DFT results

With TASK, we obtain for B₂GeMgO₆ in R3̄, no. 148 a median ħω of optical transitions of 14.68 eV.

Calculations on Cu2ZnSnS4 in I-4 with r²SCAN yield an average volume per atom of 20 A^3/atom. In experiments on Cu2ZnSnS4 (I-4), the volume is 20.02 Å³/atom (293 K, diffraction).

Calculations on LaPb in Pm3̄m, no. 221 (on the lattice of LaIn) with WC yield a calculated energy gap of 0.0 eV.

With r²SCAN, we obtain for AgScSe₂ in P3̄m1, no. 164 (+2.25% biaxial strain in the (10-10) plane) an average volume per atom of 22 A^3/atom.

With SevenNet-l3i5 (machine-learned potential), we obtain for CuMnPb₄Sc₂ in Amm2, no. 38 a lowest zone-center optical phonon frequency (negative if imaginary) of 38.67 cm⁻¹.

Calculations on C₂H₈N₄O₃ in P2₁/c, no. 14 (at 2 GPa) with PET-OMat-S+D3(BJ) (machine-learned potential) (remark: without LO-TO splitting) yield a highest phonon wavenumber at q = 0 (without LO–TO splitting) of 3443 cm⁻¹.

With RPA@r²SCAN, we obtain for TaTi₅ in Amm2, no. 38 an E_f of 0.1 eV/atom.

Calculations on rhombohedral yttrium oxychloride with r²SCAN+D3(BJ) yield an average volume per atom of 19 A^3/atom. When YOCl (P4/nmm) is measured, the volume is 16.75 Å³/atom (diffraction).

Calculations on F₆S₂SiZn₃ in P3̄m1, no. 164 with SCAN+rVV10 yield an E_f of -2.1 eV/atom.

Calculations on YTiZr6Cu4 in I4mm with DFT-LDA yield a near-Fermi-level density of states (DOS, window half-width ≈ 0.4 eV) of 0.782 states/eV per atom.

With GGA-PBEsol, we obtain for wurtzite-stannite Cu₂MgSe₄Si (-0.5% uniaxial strain along [010]) a calculated direct gap Eg,dir of 0.880 eV.

With PET-OMat-S (machine-learned potential), we obtain for CoFe in C2/m, no. 12 (+3% biaxial strain in the (001) plane, other dimensions held) a strain-induced change in total energy of 1.980 meV atom⁻¹ and an average of the two in-plane principal stresses (tension taken as positive) of -1.736 GPa.

With TASK, we obtain for MnO₆Sr₂W in P2₁/c, no. 14 (+2.4% biaxial strain in the (100) plane) (remark: not the ground state) a calculated energy gap of 1.9 eV.

With HSE06+D3(BJ), we obtain for C₆H₄INO in P2₁, no. 4 a calculated energy gap of 2.1 eV.

Calculations on LuSe₄Ta in P2/c, no. 13 with GGA-PBEsol yield a lowest photon energy hν with α ≥ 10 μm⁻¹ of 1.077 eV, a spectral reflectance at 589 nm of 40.93 %, a refractive index n (λ = 589 nm) of 3.615, an absorption index k at 589 nm of 1.783, a refractive index n (λ = 193 nm) of 1.749 and an absorption index k at 193 nm of 2.050.

With SevenNet-l3i5 (machine-learned potential), we obtain for IrMn₈ in I4/mmm, no. 139 (on the lattice of IrNi8) a Hill shear modulus of 86.36 GPa, a Young's modulus (Voigt–Reuss–Hill average) of 238.7 GPa, a single-crystal elastic constant C11 of 494.0 GPa, a single-crystal elastic constant C12 of 168.4 GPa, a single-crystal elastic constant C13 of 323.5 GPa and a single-crystal elastic constant C33 of 465.9 GPa.